Simulation summary

1. WC-type TaN(11-20) slab, 5.9 Å thick film: PBE workfunction 4.39 eV; vs lab value: TaN (phase not stated): work function = 4.3 eV (film, approximate, gate metal)
2. tetragonal ScPd5I2 (I4/mmm), free-standing 2D crystal, 2 monolayers: LDA workfunction 4.56 eV
3. L10 PdAu(1 1 0) slab, 8.0 Å thick film: PBEsol workfunction 5.43 eV
4. tetragonal Ti2CN(1 1 0) slab (P4/mmm), 8.5 Å thick film: PBEsol workfunction 3.67 eV
5. Ag, slab cut parallel to the (0001) plane, approximately 7 Å thick: PBE+D4 workfunction 4.49 eV
6. orthorhombic Ni2GeSi(0 1 0) slab (Pmn2_1), 5.3 Å thick film: PBE workfunction 4.41 eV
7. orthorhombic RuNiSi2(0 1 0) slab (Pmn2_1), 10.9 Å thick film: PBE workfunction 4.62 eV
8. orthorhombic CaGe(0 0 1) slab (Cmcm), 15.7 Å thick film: LDA workfunction 3.50 eV
9. V3CrO4Cl4, free-standing 2D crystal: PBE workfunction 5.40 eV
10. orthorhombic AuCuSn2(0 1 0) slab (Imm2), 5.3 Å thick film: r2SCAN workfunction 4.47 eV
11. rhombohedral Ti4C3N(11-20) slab (R-3m), 7.6 Å thick film: PBEsol workfunction 3.94 eV
12. dhcp Pd(0001) slab, 11.3 Å thick film: optB88-vdW workfunction 5.54 eV; vs lab value: Pd (Fm-3m): work function = 4.97 eV (after 1000 h outgassing at 900 K, photoelectric)
13. alpha-ZrSi (Pnma), (001) surface, 10.6 Å film: WC workfunction 3.89 eV
14. MoP (P63/mmc), (10-10) surface, 11.1 Å film: revPBE workfunction 4.86 eV
15. rhombohedral AuAg(11-20) slab (R-3m), 8.8 Å thick film: PBE workfunction 4.50 eV
16. TiMo (Cmmm), (100) surface, 7.8 Å film: PBEsol workfunction 3.72 eV
17. orthorhombic LaRhO3(1 0 0) slab, 11.4 Å thick film: LDA workfunction 4.38 eV
18. B2 VFe(1 1 0) slab, 6.1 Å thick film: PBE workfunction 4.55 eV
19. tetragonal Mn2SeTe (P4mm), free-standing 2D crystal, 1L nanosheet: LDA (remark: doubtful) workfunction 4.14 eV
20. rutile VO2 (P42/mnm), (100) surface, 6.8 Å film: LDA workfunction 5.90 eV; vs lab value: VO2 (P21/c): work function = 4.81 eV
21. trigonal SnTaVS6 (P312), free-standing 2D crystal, 1L nanosheet: PBE+D3(BJ) workfunction 5.63 eV
22. Ca3Au (Pnma), (010) surface, 9.7 Å film: PBE workfunction 1.39 eV
23. fcc Au(1 1 1) slab, 14.5 Å thick film: PBE+D3(BJ) workfunction 5.20 eV; vs lab value: work function = 5.54 eV (fcc, (111) face, secondary electron cut-off)
24. monoclinic TeSe(1 0 0) slab (C2), 11.1 Å thick film: PBEsol workfunction 5.24 eV